First-principles data

At the r2SCAN meta-GGA level, zinc-blende GaAs in F-43m shows a unit-cell edge length a of 5.668 Å, a mass density of 5.276 g/cm^3, a mean nearest-neighbour distance of 2.454 Å and an average bond length from As to its 4 closest atoms of 2.454 Å. When it is measured, a = 5.653 Å (cubic zinc blende, XRD peak at bulk reference position) and the density is 5.31 g/cm³ (cubic, 298 K).
At the HSE06 hybrid DFT level, SrIn2P2 in R-3m shows a unit-cell edge length a of 4.121 Å, a unit-cell edge length c of 26.86 Å, a mass density of 4.782 g/cm^3 and a mean nearest-neighbour distance of 2.722 Å.
According to r2SCAN meta-GGA, LiTaRuSn in F-43m has a unit-cell edge length a of 6.297 Å, a mass density of 10.84 g/cm^3 and a mean nearest-neighbour distance of 2.727 Å.
At the DFT (PBEsol) level, MgZrZn2 in Amm2 shows a unit-cell edge length a of 4.269 Å, a b lattice parameter of 3.032 Å, a unit-cell edge length c of 10.86 Å, a mass density of 5.816 g/cm^3 and a mean nearest-neighbour distance of 2.702 Å.
According to r2SCAN meta-GGA, SrRuP in P4/nmm (-1.6% (001) biaxial strain) has a unit-cell edge length a of 3.955 Å, a unit-cell edge length c of 9.201 Å, a mass density of 5.068 g/cm^3, a mean nearest-neighbour distance of 2.607 Å, a min. P–1NN distance of 2.316 Å and a distance from P to its farthest first-shell neighbor of 2.316 Å.
At the r2SCAN+D3(BJ) level, TiSnPtS6 in R3 (at 6 gigapascals) shows a unit-cell edge length a of 6.029 Å, a unit-cell edge length c of 15.76 Å, a mass density of 5.563 g/cm^3, a mean nearest-neighbour distance of 2.398 Å, a min. S–1NN distance of 2.379 Å and a distance from S to its farthest first-shell neighbor of 2.531 Å.
According to r2SCAN meta-GGA, RbHgScF6 in P312 (uniaxial [11-20] strain of -1.2%) has a unit-cell edge length a of 5.922 Å, a mass density of 4.276 g/cm^3, a mean nearest-neighbour distance of 2.146 Å, a min. Rb–1NN distance of 2.831 Å, a distance from Rb to its farthest first-shell neighbor of 2.842 Å and a mean transverse normal strain of 0.571 %.
At the r2SCAN meta-GGA level, La2ZrScGe2 in Immm (at 4 gigapascals) shows a unit-cell edge length a of 4.256 Å, a b lattice parameter of 4.277 Å, a unit-cell edge length c of 16.05 Å, a mass density of 6.356 g/cm^3, a mean nearest-neighbour distance of 2.965 Å and a min. Ge–1NN distance of 2.862 Å.
At the r2SCAN meta-GGA level, Rh2AlSi2 in C2/m shows a unit-cell edge length a of 7.114 Å, a b lattice parameter of 4.108 Å, a unit-cell edge length c of 4.914 Å, a mass density of 6.682 g/cm^3, a mean nearest-neighbour distance of 2.396 Å and an average bond length from Al to its 6 closest atoms of 2.515 Å.
According to r2SCAN meta-GGA, RhSn2 in Fm-3m has a unit-cell edge length a of 6.348 Å, a mass density of 8.835 g/cm^3, a mean nearest-neighbour distance of 2.749 Å and an average bond length from Sn to its 4 closest atoms of 2.749 Å. As measured, RhSn2 (CoGe2 type) has a density of 9.39 g/cm³ (low-temperature form).
According to r2SCAN+D3(BJ), HfPt4Se9Te in P3m1 (+0.8% biaxial strain in the (0001) plane) has a unit-cell edge length a of 3.776 Å, a unit-cell edge length c of 27.17 Å, a mass density of 8.896 g/cm^3, a mean nearest-neighbour distance of 2.563 Å, a min. Te–1NN distance of 2.868 Å and a distance from Te to its farthest first-shell neighbor of 2.868 Å.
At the r2SCAN meta-GGA level, rhombohedral LaAlO3 in R-3c (uniaxial [11-20] strain of +1%) shows a unit-cell edge length a of 5.359 Å, a unit-cell edge length c of 13.10 Å, a mass density of 6.497 g/cm^3, a mean nearest-neighbour distance of 2.022 Å, a min. O–1NN distance of 1.897 Å and a distance from O to its farthest first-shell neighbor of 1.910 Å. When unstrained LaAlO3 (perovskite, R-3c) is measured, a = 3.78 Å. When unstrained LaAlO3 (rhombohedral perovskite, R-3c) is measured, the density is 6.51 g/cm³.
According to r2SCAN meta-GGA, HfCu2In in Fm-3m has a unit-cell edge length a of 6.349 Å, a mass density of 10.91 g/cm^3 and a mean nearest-neighbour distance of 2.749 Å. As measured, it has a = 6.351 Å (single crystal, single-crystal X-ray diffraction).
At the r2SCAN meta-GGA level, In3BN3P in P3m1 (-1% (11-20) biaxial strain) shows a unit-cell edge length a of 3.430 Å, a unit-cell edge length c of 11.40 Å, a mass density of 6.071 g/cm^3, a mean nearest-neighbour distance of 1.976 Å, a min. In–1NN distance of 2.120 Å and a distance from In to its farthest first-shell neighbor of 2.145 Å.
At the r2SCAN meta-GGA level, SrHOBr in P3m1 shows a unit-cell edge length a of 4.193 Å, a unit-cell edge length c of 5.121 Å, a mass density of 3.930 g/cm^3, a mean nearest-neighbour distance of 1.816 Å and an average bond length from Sr to its 3 closest atoms of 2.483 Å.
According to r2SCAN meta-GGA, ZrTiTa2Mo6 in Amm2 (-1.5% (001) biaxial strain) has a unit-cell edge length a of 3.153 Å, a b lattice parameter of 4.567 Å, a unit-cell edge length c of 22.77 Å, a mass density of 10.90 g/cm^3, a mean nearest-neighbour distance of 2.725 Å and a min. Mo–1NN distance of 2.662 Å.